DFT results

We ran GGA-PBE on the (110) surface of Sc3InN4 [P4/mmm] (11.4 Å film) and found that its valence band maximum below the vacuum level is 3.93 eV.
When a sheet of In5GaTe3Se3 [Cm] (2 layers) is calculated with PBE+D3(BJ), the calculated direct band gap is 1.013 eV.
We ran GGA-PBEsol on a (010)-oriented Cd3ZnTe4 surface [Cm, monoclinic] (11.3 Å film) and found that its surface energy is 0.24 J m-2.
We ran GGA-PBEsol on a Mg dopant on an In site in Zr2InC [P63/mmc, hexagonal] (under -3% of biaxial strain in the (0001) plane (on the ordered crystal's own axes), 12.5% Mg) and found that its D(E) averaged from about 0.4 eV below to about 0.4 eV above EF is 0.464 states/eV per atom.
We ran GGA-PBE on a neutral Ge vacancy in GeSi7 [P-43m, cubic] (32-atom cell, Ge-rich) and found that its formation enthalpy is 3.64 eV.
When a (001)-oriented FeS surface [Pnma, orthorhombic] (11.1 Å film) is calculated with optB86b-vdW (remark: doubtful), the D(E) averaged from about 0.2 eV below to about 0.2 eV above EF is 0.795 states/eV per atom.
We ran r²SCAN+rVV10 on a Ga dopant on an Al site (site 5 of 6) in Ti2CoAl3 [Pmm2, orthorhombic] (16.7% Ga) and found that its D(E) averaged from about 0.4 eV below to about 0.4 eV above EF is 0.577 states/eV per atom, its spin polarization near EF is -8.26 %, its net μ_spin per cell is 3.783 μ_B and its maximum spin magnetic moment on a single atom is 1.552 μ_B.
When Ga2TeSe [R3m, rhombohedral] is calculated with HSEsol, the calculated electronic band gap is 0.90 eV. In experiments on GaTe0.5Se0.5 (alloy, monoclinic, C2/m), the band gap is 1.8 eV (nanostructure, photoluminescence).
We ran MACE-MPA-0 (machine-learned potential) on PtRuPd2Ni2Si3 [Amm2] and found that its transverse elastic wave velocity in the polycrystal is 2.579 km s⁻¹ and its elastic Debye temperature θD is 364.9 K.
We ran GGA-PBEsol on a 2D sheet of MoSe2 and found that its E_vac − E_CBM is 3.76 eV.
When Sn3SSe5 [P31m, trigonal] is calculated with r²SCAN+D3(BJ), the unit-cell edge length a is 6.577 angstrom and the unit cell dimension c is 6.187 angstrom.
We ran GGA-PBEsol on a neutral Zr vacancy (site 4 of 4) in Hf2Zr4CN5 [P3m1, trigonal] (36-atom cell, from the pure elements) (remark: doubtful) and found that its formation enthalpy is 3.67 eV.
We ran GGA-PBE on the (0001) surface of RbMo3Te3 [P63/m] (11.4 Å film) and found that its workfunction is 4.22 eV.
When ferroelectric LiNbO3 [R3c, rhombohedral] is calculated with GGA-PBEsol, the calculated electronic band gap is 3.30 eV. In experiments on it, the optical gap is 3.83 eV (optical absorption).
When In substituting for Ge in alpha-quartz GeO2 [P3121] (1 in 9) is calculated with LDA, the net μ_spin per cell is 1 μ_B and the maximum spin magnetic moment on a single atom is 0.258 μ_B.
We ran r²SCAN on a neutral Sr vacancy in SrSiO3 [Pm-3m] (40-atom cell, from the pure elements) and found that its formation enthalpy is 8.97 eV.
We ran PET-OMAD-S (machine-learned potential) on a (010)-oriented C54 TiGe2 surface (6.5 Å film) and found that its surface energy is 1.52 J m-2.
We ran GGA-PBE on a neutral Ga vacancy in SC16 GaAs [Pa-3, cubic] (32-atom cell) and found that its calculated HOMO-LUMO energy gap ΔEHL is 0.000 eV.
When a Nb dopant on a Ta site in TaVWN3 [P-6, hexagonal] (16.7% Nb) is calculated with r²SCAN, the D(E) averaged from about 0.4 eV below to about 0.4 eV above EF is 0.524 states/eV per atom.
When tetragonal BiOI [P4/nmm, tetragonal] is calculated with GLLB-SC, the electron band mass is 0.37 m_e.
When a neutral N vacancy (site 2 of 8) in GaAl7N8 [Cm] (32-atom cell) is calculated with HSE, the calculated largest eigenvalue gap in the neighborhood of the Fermi level is 2.679 eV and the calculated HOMO-LUMO energy gap ΔEHL is 0.000 eV.
When a (10-10)-oriented wurtzite SiGe surface [P63mc, hexagonal] (13.5 Å film, hydrogen-capped) is calculated with HSE06@PBE, the valence band maximum below the vacuum level is 4.69 eV.
We ran GGA-PBEsol on a (001)-oriented W2Mo surface [I4/mmm, tetragonal] (9.4 Å film) and found that its surface energy is 4.31 J m-2.
We ran GGA-PBEsol on a Ga dopant on a Si site (site 5 of 7) in Ge3Si7 [Cm, monoclinic] (1 in 21) and found that its calculated largest eigenvalue gap in the neighborhood of the Fermi level is 0.262 eV and its calculated HOMO-LUMO energy gap ΔEHL is 0.000 eV. Experiment gives Si0.7Ge0.3 (alloy, amorphous) an optical gap of 1.5 eV (film, hydrogenated (a-SiGe:H), Tauc plot).